Computed values

## HfTiGe2Si2 (space group F222, no. 22)
GGA-PBE results
volume: 16.2 Å^3/atom

## Hf-Sc-W-Mo compound HfScW2Mo2 (space group Imm2, no. 44)
PET-MAD-S 1.6 (machine-learned potential) results
volume: 18.2 Å^3/atom

## MgCdTe2 (space group R3m)
CHGNet 0.3.0 (machine-learned potential) results
volume: 35.2 Å^3/atom

## beta-SiC
PET-MAD-S 1.6 (machine-learned potential) results
volume: 10.3 Å^3/atom
lab value: volume 10.35 Å³/atom (diffraction)

## PtNiGe2 (space group Pmn21)
MACE-MPA-0 (machine-learned potential) results
volume: 15.4 Å^3/atom

## Ta3V3AsP5 (space group Cm, no. 8)
GGA-PBEsol results
volume: 14.5 Å^3/atom

## InGaPAs (space group Pmn2_1, no. 31)
SCAN results
volume: 24.0 Å^3/atom

## In4AlGaN6 (indium aluminum gallium nitride) (space group Cm, no. 8)
GFN1-xTB (tight binding) results
volume: 15.6 Å^3/atom

## TaMo (space group Pm-3m)
PET-OMAD-S (machine-learned potential) results
volume: 16.3 Å^3/atom

## TiSi (space group Cmmm)
MACE-MPA-0 (machine-learned potential) results
volume: 14.4 Å^3/atom

## TiVTe4 (titanium vanadium telluride) (space group P2/m, no. 10)
r2SCAN+D3(BJ) results
volume: 26.3 Å^3/atom

## Si7Ge (space group P-43m, no. 215)
GFN1-xTB (tight binding) results
volume: 22.3 Å^3/atom

## Si3Ge5 (space group P-43m, no. 215)
MACE-MPA-0 (machine-learned potential) results
volume: 22.0 Å^3/atom

## LiNO3 (space group R-3c)
revPBE+D3(BJ) results
volume: 9.9 Å^3/atom

## wurtzite InP (space group P6_3mc, no. 186)
GGA-PBEsol results
volume: 25.4 Å^3/atom
lab value: InP (F-43m): volume 25.03 Å³/atom (diffraction)

## AlInO3 (aluminum indium oxide) (space group P6_3/mmc, no. 194)
r²SCAN results
volume: 10.9 Å^3/atom